Simulation summary

Formula & Symmetry & Case & lab value & Theory & Result \\
\hline
defect chalcopyrite CdGa2S4 & I-4 & elements: metals & - & r2SCAN & lowest energy change on exchanging the positions of two dissimilar atoms 0.75 eV \\
Li2ZnSnS4 & I-42m & - & - & HSE06+D3 & volume per atom 20 Å^3/atom \\
Br2 Gd2 S1 & #166 & - & - & r²SCAN+rVV10 & net magnetic moment μ 0.0 μ_B/atom \\
Cd1 Ga16 Zr31 & #42 & - & - & r2SCAN & net magnetic moment μ 0.0 μ_B/atom \\
Co1 Si1 Ta1 & #62 & - & - & r2SCAN & volume per atom 13 Å^3/atom \\
Th2Mg3Cd & P63/mmc & - & - & r²SCAN+rVV10 & rigidity modulus 35 GPa; Young's modulus 86 GPa \\
TiWCu & P4/nmm & - & - & r2SCAN & rigidity modulus 90 GPa; Young's modulus 233 GPa \\
Fe1 Rh7 & #212 & - & - & r2SCAN & maximum on-site magnetic moment 3.33 μB; volume magnetization μ$_{0M}$ 0.00 T; spin polarization ratio at the Fermi energy (absolute value) 0.00 %; magnetic energy difference ΔE = E$_{other}$ − E$_{FM}$ (lowest-energy other order) -56 meV per magnetic atom \\
Rh4 Ru1(01$\bar{1}$5) surface & #166 & - & - & r2SCAN & work function Φ 5.1 eV \\
NiAs-type CuSn & #194 & - & volume = 19.33 Å³/atom (diffraction) & r²SCAN+rVV10 & volume per atom 18 Å^3/atom \\
Li6Ba2Mg & C2/m & (31-1) surface & - & r²SCAN+rVV10 & E$_{surf}$ 0.5 J m-2 \\
Hf3 O1 & #167 & - & - & r²SCAN+rVV10 & volume per atom 17 Å^3/atom \\
Al18 Mn8 Ni9 W1(10$\bar{1}$) surface & #12 & - & - & r2SCAN & E$_{surf}$ 2.0 J m-2 \\
Sc2 Si1 Te1 & #194 & - & - & r2SCAN & ΔH$_{f}$ -1.1 eV atom⁻¹ \\
ordered Hf$_{0.25}$Zr$_{0.75}$N & #221 & - & - & r²SCAN+rVV10 & ΔH$_{f}$ -2.0 eV atom⁻¹ \\
O8 Sn1 Ti3 & #65 & - & - & the study of doping limits (r²SCAN, against HSE06's band edges) & p-type pinning level E$_{pin}$ − E$_{VBM}$ 1.46 eV; depth of the n-type pinning level below the bottom of the conduction band 0.13 eV \\